DFT results

| Compound | Space group | System | lab value | Functional | Theoretical min. direct gap [eV] |
|---|---|---|---|---|---|
| GaAlN2 | P4/mmm, tetragonal | - | - | HSE06@PBE | 3.448 |
| half-Heusler HfNiSi | - | - | - | PBEsol+SOC | 0.935 |
| ScAuO2 | P63/mmc | on the lattice of ScAgO2 | - | HSE06 | 2.979 |
| wurtzite AlN | P63mc, hexagonal | at p = 4.5 GPa | AlN (adamantine, P63mc) at ambient pressure: band gap 6.2 eV (300 K) | PBEsol | 4.252 |
| lime (CaO) | - | at p = 4 GPa | CaO (NaCl type, Fm-3m) at ambient pressure: smallest direct gap 6.88 eV (single crystal, 2 K, direct gap at X point) | GW (G₀W₀@PBE) | 6.360 |
| SiGe | P-6m2 | +2.4% biaxial strain in the (0001) plane | - | r2SCAN | 0.427 |
| CdZnS2 | R3m | - | - | LDA | 1.243 |
| CaCdC2O6 | R-3, rhombohedral | - | - | LDA | 4.277 |
| MgSnO3 | R-3, rhombohedral | using the MgTiO3 cell parameters | - | PBE | 3.525 |
| Cu2O | Pn-3m | +1% biaxial strain in the (001) plane, other dimensions held | unstrained Cu2O (cuprite, Pn-3m): band gap 2.17 eV | RPBE | 0.531 |
| Al2PAs | P-4m2, tetragonal | -1% equibiaxial strain in (001) | - | WC | 1.353 |
| tetragonal rutile SnO2 | - | ε_biax = +3% in the (001) plane, all other strains zero | unstrained SnO2 (P42/mnm): band gap 3.6 eV (300 K, optical) | HSE06@PBE | 2.191 |
| AlInN2 | R-3m, rhombohedral | - | Al0.5In0.5N (alloy, wurtzite, P63mc): optical gap 2.56 eV (film, sputtered on sapphire, degenerate n-type 10^20-10^21 cm-3, Burstein-Moss shifted) | PBEsol | 2.260 |
| PbTiO3 | P4mm | +1% biaxial strain in the (001) plane | - | optB88-vdW | 2.122 |
| InGaN2 | P3m1 | - | In0.5Ga0.5N (alloy, wurtzite, P63mc): band gap 1.75 eV (film, 295 K, optical absorption) | PBE0 | 2.105 |
| BaCu2Se2 | I4/mmm, tetragonal | - | BaCu2Se2 (Pnma): optical gap 1.8 eV (roughly, at room temperature, by optical transmission and diffuse reflectance, on a polycrystal) | PBE0 | 1.912 |
| wurtzite CdTe | P63mc, hexagonal | - | CdTe (P63mc): band gap 1.47 eV (film, UV-Vis absorption) | PBEsol | 0.683 |
| delafossite CuGaO2 | R-3m, rhombohedral | +1.2% [0001] uniaxial strain | unstrained CuGaO2 (Pna21): band gap 1.47 eV (powder, diffuse reflectance absorption edge) | HSEsol | 3.647 |
| B4 ZnO | - | - | band gap 3.37 eV (wurtzite) | PBEsol+D3 | 0.952 |
| zincblende AlP | - | at p = 3 GPa | AlP (F-43m) at ambient pressure: smallest direct gap 3.62 eV (experimental value from Madelung's handbook) | PBE | 3.545 |
| Li2O | Fm-3m, cubic | +2% equibiaxial strain in (001) | - | HSE06 | 6.797 |
| ScAl2N3 | P3m1 | +2% uniaxial strain along [0001] | - | PBE0 | 5.056 |
| rock-salt SrS | Fm-3m | - | smallest direct gap 4.83 eV (NaCl structure, 2 K, at X) | HSE06@PBE | 3.988 |
| antiperovskite Sr3NSb | Pm-3m | +1.6% biaxial strain in the (111) plane | unstrained Sr3NSb (Pm-3m): band gap 1.15 eV (powder, diffuse reflectance) | HSE06 | 0.932 |
| TiSiC2 | R3m, rhombohedral | +1.5% equibiaxial strain in (0001) | - | GW (G₀W₀@PBE) | 1.986 |
| zincblende BP | - | ε_biax = +2.4% in the (001) plane, all other strains zero | BP (F-43m): smallest direct gap 4.25 eV (film, photo- and electroreflectance) | LDA | 3.089 |
| SrGaSiH | P3m1, trigonal | ε_biax = +3.6% in the (0001) plane, all other strains zero | - | HSE06@PBE | 1.086 |
| MgCdSe2 | R-3m | - | - | r2SCAN+rVV10 | 1.352 |
| B2AsSb | P-4m2, tetragonal | - | - | PBEsol | 0.827 |
| c-BN | - | -3% [110] uniaxial strain | BN (hexagonal (layered), P63/mmc): smallest direct gap 6.42 eV (film, 300 K, photocurrent excitation spectroscopy) | LDA | 8.204 |
| BaS | Fm-3m, cubic | using the SrS cell parameters | unstrained BaS (NaCl type, Fm-3m): smallest direct gap 3.94 eV (single crystal, 2 K, direct gap at X point) | GW (G₀W₀@PBE) | 2.766 |
| antifluorite Rb2S | Fm-3m, cubic | - | - | GW (G₀W₀@PBE) | 4.016 |